Simulation summary

HfSi3CGe3 in Pmm2
functional: DFT-LDA
remark: doubtful: it includes the strain energy of another functional's geometry
formation enthalpy: 0.12 eV per atom

K2NaYF6 in Fm-3m
functional: PET-MAD-S 1.6+D3(BJ) (machine-learned potential)
cell volume per atom: 16.3 A^3/atom

TaMo3Se8 in P-6m2, +1.6% biaxial strain in the (0001) plane, other dimensions held
functional: GFN1-xTB (tight binding)
density of electronic states g(E) within roughly 0.4 eV on either side of the Fermi level: 0.290 states/eV per atom
strain energy E_s: 5.139 meV/atom
half-trace of the in-plane stress tensor (compression negative): 2.453 GPa

scheelite-type YCrO4, -1% biaxial strain in the (001) plane
functional: SCAN
net magnetic moment μ: 0.17 μB per atom

SnSSe, sheet, +0.75% uniaxial strain in its plane, at right angles to a shortest lattice vector
functional: MS2
average electron effective mass: 0.37 m₀

Bi2O2Se in I4/mmm, +2.4% biaxial strain in the (110) plane
functional: DFT (PBEsol)
lattice parameter a: 3.896 Å
unit-cell parameter c: 12.44 Å
density: 9.310 g/cm³
mean NN distance: 2.516 Å
shortest O–neighbor distance in the first coordination shell: 2.328 Å
distance from O to its farthest first-shell neighbor: 2.328 Å
lab value: unstrained Bi2O2Se (tetragonal layered, I4/mmm): a = 3.88, c = 12.16 Å

Na2LaNdO4 in I-4m2
functional: r2SCAN+D4
remark: doubtful: it includes the strain energy of another functional's geometry
formation enthalpy: -3.00 eV per atom

RuV3O8 in Pmmm
functional: PET-OMat-S (machine-learned potential)
remark: doubtful: it relaxed to a cell whose proportions differ from the given one's by over 8%
cell volume per atom: 10.4 A^3/atom

half-Heusler YPdBi in F-43m, +2% uniaxial strain along [110]
functional: DFT (PBE)
density: 8.768 g/cm³
mean NN distance: 2.901 Å
shortest Bi–neighbor distance in the first coordination shell: 2.902 Å
distance from Bi to its farthest first-shell neighbor: 2.937 Å
average transverse strain: -0.552 %

half-Heusler IrMnSb, +1.2% uniaxial strain along [001]
functional: DFT (PBEsol)
density: 11.14 g/cm³
mean NN distance: 2.614 Å
shortest Sb–neighbor distance in the first coordination shell: 2.614 Å
distance from Sb to its farthest first-shell neighbor: 2.614 Å
average transverse strain: -0.459 %

TaNbVN3 in P-6, -4.5% biaxial strain in the (0001) plane, other dimensions held
functional: DFT (PBEsol)
remark: doubtful: the k-mesh, or the interpolation on it, may be too coarse
density of electronic states g(E) within roughly 0.2 eV on either side of the Fermi level: 0.198 states/eV per atom

3R-ScCuO2, at 1.5 GPa
functional: DFT (PBEsol)
remark: without LO-TO splitting
ω_max(Γ): 701 cm⁻¹